Simulation summary

tetragonal Ti-Ru-Ir-Al compound TiRuIrAl (space group P4mm), +3% uniaxial strain along [001] by GGA-PBEsol => lowest optical phonon at the zone centre (negative if imaginary) 137.8 cm⁻¹
hexagonal NbSnS$_4$ (niobium tin sulfide) (space group P$\bar{6}$m2) by LDA => lowest optical phonon at the zone centre (negative if imaginary) 38.39 cm⁻¹
FeCoNi2Si8 (space group Cm) by SevenNet-0 (machine-learned potential) => lowest optical phonon at the zone centre (negative if imaginary) 66.48 cm⁻¹
cubic ZrPtSi (zirconium platinum silicide) (space group F$\bar{4}$3m), -1.5% biaxial strain in the (001) plane by GGA-PBE => lowest optical phonon at the zone centre (negative if imaginary) 209.1 cm⁻¹
rhombohedral MgZnO$_2$ (magnesium zinc oxide) (space group R3m) by GGA-PBEsol => lowest optical phonon at the zone centre (negative if imaginary) 115.7 cm⁻¹, mean electronic relative permittivity 3.908, long-wavelength refractive index (mean over directions) 1.977
cubic Li-Ag-Al compound Li$_2$AgAl (space group Fm$\bar{3}$m) by LDA => lowest optical phonon at the zone centre (negative if imaginary) 145.1 cm⁻¹
monoclinic Ti$_2$NbVN$_4$ (titanium niobium vanadium nitride) (space group C2/m) by PET-MAD-S 1.6 (machine-learned potential) => lowest optical phonon at the zone centre (negative if imaginary) -238.4 cm⁻¹
trigonal TiSnS$_4$ (titanium tin sulfide) (space group P$\bar{3}$m1), -0.8% biaxial strain in the (0001) plane by SevenNet-0+D3(BJ) (machine-learned potential) => lowest optical phonon at the zone centre (negative if imaginary) 33.05 cm⁻¹
tetragonal CdHgS$_2$ (cadmium mercury sulfide) (space group P$\bar{4}$m2), -0.75% biaxial strain in the (001) plane by GGA-PBEsol => lowest optical phonon at the zone centre (negative if imaginary) 33.24 cm⁻¹
RuLaSr2O6 (space group R-3, No. 148) by MACE-MPA-0 (machine-learned potential) => lowest optical phonon at the zone centre (negative if imaginary) 90.83 cm⁻¹
trigonal In$_2$GaAlSb$_4$ (indium gallium aluminum antimonide) (space group P3m1) by PET-OMat-S (machine-learned potential) => lowest optical phonon at the zone centre (negative if imaginary) 26.29 cm⁻¹
orthorhombic Zr$_2$GeSiS$_8$ (space group Pmmm) by MACE-MPA-0 (machine-learned potential) => lowest optical phonon at the zone centre (negative if imaginary) -171.1 cm⁻¹
rutile GeO$_2$, at 3 GPa by TPSS => lowest optical phonon at the zone centre (negative if imaginary) 134.7 cm⁻¹
HfNbAl6 (space group C2/m) by PET-OMat-S (machine-learned potential) => lowest optical phonon at the zone centre (negative if imaginary) 127.0 cm⁻¹
orthorhombic In$_2$GaP$_3$ (indium gallium phosphide) (space group Imm2), -0.8% uniaxial strain along [010] by GGA-PBEsol => lowest optical phonon at the zone centre (negative if imaginary) 66.50 cm⁻¹
wurtzite ZnS (space group P63mc), -1% uniaxial strain along [11-20] by GGA-PBEsol => lowest optical phonon at the zone centre (negative if imaginary) 69.31 cm⁻¹, mean electronic relative permittivity 5.995 [experimental value: unstrained ZnS (zincblende, F-43m): electronic permittivity = 5]
alpha-quartz SiO$_2$ by GGA-PBEsol => lowest optical phonon at the zone centre (negative if imaginary) 121.2 cm⁻¹, mean electronic relative permittivity 2.481, long-wavelength refractive index (mean over directions) 1.575, birefringence (extraordinary less ordinary index) 0.010 [experimental value: electronic permittivity = 2.4 (α-quartz), refractive index = 1.553 (quartz, at 589.3 nm, 293 K), size of the birefringence = 0.009 (quartz, approximate value)]
rhombohedral ZnSiN$_2$ (space group R3m) by PBE+D3(BJ) => lowest optical phonon at the zone centre (negative if imaginary) 180.6 cm⁻¹
rhombohedral ZnGaPS (space group R3m), -1.5% biaxial strain in the (0001) plane by GGA-PBEsol => lowest optical phonon at the zone centre (negative if imaginary) 69.00 cm⁻¹, mean electronic relative permittivity 8.109, long-wavelength refractive index (mean over directions) 2.848
ilmenite NaSbO3 (space group R-3), -1% biaxial strain in the (0001) plane by GGA-PBEsol => lowest optical phonon at the zone centre (negative if imaginary) 151.5 cm⁻¹, mean electronic relative permittivity 3.270, long-wavelength refractive index (mean over directions) 1.808, birefringence (extraordinary less ordinary index) -0.215 [experimental value: unstrained NaSbO3 (R-3): refractive index = 1.75 (powder, commercial grade, about 95% pure), size of the birefringence = 0.21 (at 589 nm, optically negative, rotary compensator)]
Hf3Si3N8 (space group R3) by PET-OMat-S+D3(BJ) (machine-learned potential) => lowest optical phonon at the zone centre (negative if imaginary) 82.26 cm⁻¹
cubic SrTiO$_3$, +1.5% biaxial strain in the (111) plane, other dimensions held by GGA-PBEsol => lowest optical phonon at the zone centre (negative if imaginary) -141.1 cm⁻¹, mean electronic relative permittivity 6.418 [experimental value: unstrained SrTiO3 (perovskite, Pm-3m): electronic permittivity = 5.2]
orthorhombic SiGe (space group Pmna) by r²SCAN => lowest optical phonon at the zone centre (negative if imaginary) 78.04 cm⁻¹
trigonal YAl$_3$N$_4$ (yttrium aluminum nitride) (space group P3m1) by GGA-PBE => lowest optical phonon at the zone centre (negative if imaginary) 77.55 cm⁻¹, mean electronic relative permittivity 5.682